Formula	Space group	System	Method	Remark	Result	observed
NiAg3	P4/mmm, tetragonal	[110] axis strained uniaxially by -0.5%	DFT (PBEsol)	without LO-TO splitting	highest zone-center phonon 222 cm⁻¹	-
zinc blende HgSe	-	-	DFT (PBEsol)	-	volume 29 Å³ per atom	volume = 28.15 Å³/atom (diffraction)
As2Te2S	R3m, rhombohedral	-	PBE+D3(BJ)	-	electron effective mass 0.08 electron masses	-
In2Sn	Fm-3m	-	DFT (r2SCAN)	-	density 6.267 g/cm³; mean distance to the nearest neighbour 3.106 Å; lattice constant a 7.174 Å; mean distance from the In site to its 4 nearest neighbours 3.106 Å	-
Cu2ZnSiTe4	I-42m, tetragonal	-	DFT (LDA)	-	lattice constant a 5.867 Å; lattice constant c 11.65 Å; density 6.052 g/cm³; mean distance to the nearest neighbour 2.515 Å	a = 5.98, c = 11.78 Å (tetragonal), density = 5.77 g/cm³ (stannite, 300 K, X-ray)
Ruddlesden-Popper Ba2PbO4	-	pressure: 15 GPa	PET-OMat-S (machine-learned potential)	-	lowest optical phonon at the zone centre (negative if imaginary) 96.36 cm⁻¹	-
wurtzite InN	P63mc, hexagonal	-	PET-MAD-S 1.6+D3(BJ) (machine-learned potential)	-	bulk modulus 143 GPa	bulk modulus = 125.5 GPa (powder, x-ray diffraction in a diamond-anvil cell)
MnCoIr	Imma, orthorhombic	-	vdW-DF-cx	not the ground state	density of states within about 0.2 eV of the Fermi level 1.268 states/eV per atom; spin polarisation near the Fermi level -11.60 %; largest spin moment on one atom 3.601 μB	-
fluorite-type CoSi2	-	+4.5% shear deformation between [110] and [001]	DFT (PBE)	-	mean distance to the nearest neighbour 2.301 Å; shortest distance from Si to its first shell of neighbours 2.301 Å; longest distance from Si to its first shell of neighbours 2.339 Å	-
MoGeSi	I4mm, tetragonal	-	DFT (PBE)	doubtful: it includes the strain energy of another functional's geometry	formation energy -0.3 eV per atom	-
Hf3N2	R3m, rhombohedral	(0001) in-plane biaxial strain of +1.5%, no out-of-plane cell relaxation	DFT (PBE)	-	calculated band gap 0.0 eV	-
GaB3SbAs3	R3m, rhombohedral	-	hybrid DFT (HSE06)	doubtful: the step to a band edge, which was taken from another method's bands, may not hold here	calculated band gap 0.4 eV	-
Cs2TiF6	P-3m1, trigonal	in the Tl2TiF6 lattice	GW (G0W0@PBE)	-	calculated band gap 8.7 eV	-
Pb2SSe	-	sheet, on the lattice of Sn2SSe	DFT (PBEsol)	doubtful: the k-points may have missed a band edge, or a crossing of bands	electron affinity 3.8 eV	-
Pt2NiCu3	Cm, monoclinic	biaxially strained by -3% in the (001) plane	EAM (force field)	-	energy relative to the unstrained cell 23.12 meV/atom; mean in-plane stress, positive in tension -11.02 GPa	-
ScB2N3	C2/m, monoclinic	in the AlB2N3 lattice	rev-vdW-DF2	doubtful: the cells may differ in a second way, such as a distortion that only some of them made, so their differences needn't come from the stated change	hole mass (harmonic mean over directions) 2.020 m_e	-
ordered Sn0.5Ge0.25Si0.25	P-4m2, tetragonal	-	DFT (r2SCAN)	-	formation energy 0.1 eV per atom	-
NbVO5	Cm	-3.6% biaxial strain in the (001) plane, other dimensions held	DFT (r2SCAN)	-	electron effective mass 1.66 electron masses	-
InVN2Cl2	Cm, monoclinic	-	PET-MAD-S 1.6+D3(BJ) (machine-learned potential)	-	volume 19 Å³ per atom	-
PbHgSeTe	P4/mmm, tetragonal	pressure: 2 GPa	PET-OMAD-S (machine-learned potential)	-	volume 27 Å³ per atom	-
ordered MgGe0.5Si0.5N2	I-4, tetragonal	pressure: 10 GPa	DFT (PBEsol)	-	change in volume -5.335 %	-
AgNbO3	Pm-3m, cubic	-	PET-OMat-S (machine-learned potential)	-	volume 13 Å³ per atom	AgNbO3 (Pbcm): volume = 12.15 Å³/atom (292 K, diffraction)
B2 RuAl	-	(001) in-plane biaxial strain of +2.4%, no out-of-plane cell relaxation	DFT (PBEsol)	-	lowest optical phonon at the zone centre (negative if imaginary) 290.4 cm⁻¹	-
Ba2FeNbO6	P4/mmm, tetragonal	ordering with P4/mmm symmetry, 67% of pairs unlike	hybrid DFT (HSE06)	-	largest spin moment on one atom 4.231 μB	-